Compound, Symmetry, System, measured, Functional, Remark, Result
antiperovskite Sc3InN, -, "Pb substitutional on In, 1 in 7", -, HSE06 hybrid DFT, -, "near-Fermi-level density of states (DOS, window half-width ≈ 0.4 eV) 0.409 states/eV per atom"
MgCd3Zn2Te5Se, Cm, -, -, DFT (PBEsol), -, "directionally averaged hole effective mass (harmonic mean) 0.223 m_0; energy of mixing ΔE_mix (reference states: MgCd3Zn2Se6 and MgCd3Zn2Te6, both in space group Cm) 20.89 meV/atom"
MgSn5Te6, C2/m, -, -, rVV10, doubtful: it includes the strain energy of another functional's geometry, formation enthalpy -0.4 eV/atom
Fe2CoPt9, "P4/mmm, no. 123", "neutral Co vacancy, 48-atom cell", -, BEEF-vdW, not the ground state; doubtful, total spin moment ms of the cell 43.36 μB
Zn3Hg5Se4Te4, P1, -, -, Stillinger-Weber (force field), -, V/N 29 Å3/atom
Ta3Mo2Rh, "P4/mmm, no. 123", -, -, MACE-MPA-0 (machine-learned potential), -, C44 75.13 GPa; Hill-averaged Poisson ratio 0.338; polycrystalline longitudinal sound velocity 5.183 km/s; polycrystalline transverse sound velocity 2.567 km/s; Debye temperature derived from elastic moduli 335.8 K
FeB2, "P6_3/mmc, no. 194", "(10-10) facet, 7.2 Å film", -, DFT (PBEsol), -, average distance from each atom to its closest neighbor 1.817 Å; film thickness t from the outermost nuclear positions 5.336 Å; separation of the closest pair of atoms 1.701 Å
ordered Cd0.5Zn0.5S, "Pmm2, no. 25", "neutral Zn-on-Cd antisite defect (site 2 of 2), 24-atom cell, from the pure elements", -, DFT (PBEsol), -, E_form -0.4 eV
Ca2Pd9Sb4, "P-3m1, no. 164", -, -, HSE06 hybrid DFT, -, "near-Fermi-level density of states (DOS, window half-width ≈ 0.4 eV) 0.358 states/eV per atom"
Sc2Co3Si, P63/mmc, -, volume 13.96 Å³/atom (diffraction), DFT (PBEsol), -, V/N 13 Å3/atom
ZrSn2O6, P-31m, "neutral O vacancy, 27-atom cell", -, DFT (PBEsol), -, computed max. energy gap near EF 1.894 eV; computed energy separation between the highest filled and lowest empty states 1.894 eV
SnTaNbO6, "Cm, no. 8", "(010) facet, 7.7 Å film", -, r2SCAN meta-GGA, -, surface energy 0.5 J m⁻²